{"compound": "tetragonal VNbO₄", "space_group": "P4̄m2", "method": "DFT-r2SCAN", "mean density of states in a window of roughly ±0.2 eV centred on EF [states/eV per atom]": 0.070, "spin polarisation of the electronic states near the Fermi level [%]": 71.92, "max. atomic spin moment ms [μB]": 1.812}
{"compound": "GeBi₂Te₄", "system": "two-dimensional structure, +1.6% in-plane biaxial strain", "method": "MACE-MPA-0 (machine-learned potential)", "elastic strain energy [meV/atom]": 3.244, "average in-plane stress (tensile positive) [N/m]": 1.349}
{"compound": "Tl3Mg", "space_group": "P63/mmc", "system": "-3% uniaxial strain along [11-20]", "method": "DFT-PBE", "volume per atom [Å³/atom]": 29.2}
{"compound": "rhombohedral ZnRuPBi", "space_group": "R3m", "method": "DFT-r2SCAN", "remark": "doubtful: it includes the strain energy of another functional's geometry", "formation enthalpy [eV per atom]": 0.09}
{"compound": "monoclinic FePtNi₂", "space_group": "P2/m", "method": "EAM (force field)", "lowest zone-center optical phonon frequency (negative if imaginary) [cm^-1]": 58.97}
{"compound": "cubic RuSi₂", "space_group": "Fm3̄m", "method": "r2SCAN+rVV10", "volume per atom [Å³/atom]": 14.9}
{"compound": "trigonal Hg₂SSe", "space_group": "P3m1", "method": "PET-OMat-S (machine-learned potential)", "volume per atom [Å³/atom]": 28.9}
{"compound": "trigonal gadolinium scandium oxide (GdScO₃)", "space_group": "P3m1", "method": "WC", "calculated energy gap [eV]": 3.21}
{"compound": "tetragonal Y₂S₂Te", "space_group": "I4₁md", "method": "DFT-PBE", "remark": "doubtful", "CBM effective mass [mₑ]": 2.18}
{"compound": "monoclinic InCu₇O₄", "space_group": "C2/m", "system": "-1% biaxial strain parallel to (001)", "method": "DFT-r2SCAN", "volume per atom [Å³/atom]": 14.1}
{"compound": "monoclinic Sn₄SiGe₃", "space_group": "Cm", "system": "-1.5% biaxial strain parallel to (001)", "method": "PW91", "volume per atom [Å³/atom]": 29.1}
{"compound": "monoclinic La₂ScAlO₆", "space_group": "P2₁/c", "method": "MACE-MPA-0 (machine-learned potential)", "bulk modulus B [GPa]": 173}
{"compound": "wurtzite BP", "space_group": "P63mc", "system": "+1% biaxial strain in the (0001) plane", "method": "DFT-PBE", "hole conductivity effective mass (directional harmonic mean) [mₑ]": 0.358, "elastic strain energy [meV/atom]": 2.865, "half-trace of the in-plane stress tensor (compression negative) [GPa]": 4.389}
{"compound": "rhombohedral vanadium(III) borate (VBO₃)", "space_group": "R3̄c", "system": "keeping the AlBO₃ lattice", "method": "DFT-PBE", "net magnetic moment μ [μ_B/atom]": 0.40, "measured": "unstrained VBO3 (R-3c): saturation moment per atom 0.362 μB (single crystal, static magnetisation)"}
{"compound": "TiW", "space_group": "Cmmm", "system": "+1.6% biaxial strain in the (010) plane, other dimensions held", "method": "TPSS", "mean density of states in a window of roughly ±0.2 eV centred on EF [states/eV per atom]": 1.434, "mean Fermi velocity ⟨vF⟩ [10⁵ m/s]": 3.839}
{"compound": "trigonal Cu₂InGaO₄", "space_group": "P3̄m1", "system": "ε_[11̄00] = -1.2%, uniaxial", "method": "DFT-PBEsol", "volume per atom [Å³/atom]": 12.2}
{"compound": "Sc2YAlN4", "space_group": "C2/m", "method": "DFT (LDA)", "volume per atom [Å³/atom]": 11.1}
{"compound": "hexagonal NbMoSe₄", "space_group": "P6̄m2", "method": "GFN1-xTB (tight binding)", "remark": "doubtful: it relaxed to a cell whose proportions differ from the given one's by over 8%", "volume per atom [Å³/atom]": 18.8}
{"compound": "tetragonal RuIrCuNi", "space_group": "P4mm", "method": "SevenNet-l3i5 (machine-learned potential)", "elastic stiffness coefficient c44 [GPa]": 120.3, "polycrystalline Poisson's ratio ν (Hill average)": 0.348, "speed of sound (longitudinal, polycrystalline) [km s⁻¹]": 5.134, "shear sound speed (polycrystalline) [km s⁻¹]": 2.478, "Debye characteristic temperature from elastic data [K]": 353.0}
{"compound": "In4P3As", "space_group": "Pmm2", "method": "DFT-r2SCAN", "lowest zone-center optical phonon frequency (negative if imaginary) [cm^-1]": 55.76}
{"compound": "WC-type vanadium(III) nitride", "space_group": "P6̄m2", "system": "uniaxially strained by +3% along [11̄00], zero transverse strain", "method": "DFT-PBEsol", "calculated energy gap [eV]": 0.00, "measured": "unstrained VN (NaCl type, Fm-3m): band gap 0 eV (a metal, no gap)"}
{"compound": "monoclinic SnSiO₄", "space_group": "C2", "method": "PBE0", "calculated energy gap [eV]": 4.95}
{"compound": "monoclinic BiGaSe₂Te", "space_group": "Cm", "method": "optB88-vdW", "formation enthalpy [eV per atom]": -0.38}
{"compound": "tetragonal RbN₂", "space_group": "I4/mmm", "system": "-1.5% biaxial strain parallel to (100)", "method": "DFT-PBEsol", "volume per atom [Å³/atom]": 20.6}
{"compound": "luzonite AlGa₃As₄", "space_group": "P4̄3m", "method": "DFT-PBEsol", "remark": "without LO-TO splitting", "ω_max(Γ) [cm^-1]": 354}
{"compound": "cubic magnesium telluride (MgTe)", "space_group": "F4̄3m", "method": "DFT-PBE", "Hill shear modulus [GPa]": 12.51, "E_VRH [GPa]": 33.45, "elastic stiffness coefficient c11 [GPa]": 44.35, "elastic stiffness coefficient c12 [GPa]": 29.06, "elastic stiffness coefficient c44 [GPa]": 17.40}
{"compound": "trigonal TiNb₃Al₂C₂", "space_group": "P3̄m1", "system": "+1% biaxial strain parallel to (0001)", "method": "DFT-PBEsol", "mean density of states in a window of roughly ±0.4 eV centred on EF [states/eV per atom]": 0.391}
{"compound": "rhombohedral Nb₅C₂N₃", "space_group": "R3̄m", "system": "-1.2% biaxial strain parallel to (0001)", "method": "DFT-PBEsol", "mean density of states in a window of roughly ±0.2 eV centred on EF [states/eV per atom]": 0.424, "elastic strain energy [meV/atom]": 4.987, "half-trace of the in-plane stress tensor (compression negative) [GPa]": -6.326}
{"compound": "Sr3SbCl3", "space_group": "Pm-3m", "method": "PET-OMat-S+D3(BJ) (machine-learned potential)", "remark": "without LO-TO splitting", "ω_max(Γ) [cm^-1]": 186}
{"compound": "trigonal PbCdSe₂", "space_group": "P3m1", "method": "DFT (LDA)", "CBM effective mass [mₑ]": 0.33}
{"compound": "cupric telluride (CuTe)", "system": "two-dimensional structure, +3% in-plane biaxial strain", "method": "DFT-PBE", "average nearest-neighbor distance ⟨dNN⟩ [Å]": 2.636, "thickness excluding van der Waals radii [Å]": 3.724, "smallest first-neighbour distance of tellurium [Å]": 2.636, "longest center-to-vertex distance in the Te coordination polyhedron [Å]": 2.696}
{"compound": "LiCuGa2Se4", "space_group": "I-4", "method": "DFT-r2SCAN", "formation enthalpy [eV per atom]": -0.82}